DFT results

crystal	space group	case	method	remark	largest on-site spin moment [Bohr magnetons]	lab value
Cr₃Se₄	-	2D sheet	HSE06	doubtful: the cells may be in different spin or electronic states, so their differences needn't come from the stated change	3.715	-
CrSBr	Pmmn	at 6 GPa	r2SCAN+rVV10	-	3.013	CrSBr (orthorhombic FeOCl-type, Pmmn) at ambient pressure: ordered moment 3.09 μB (for Cr, 1.8 K, neutron powder diffraction)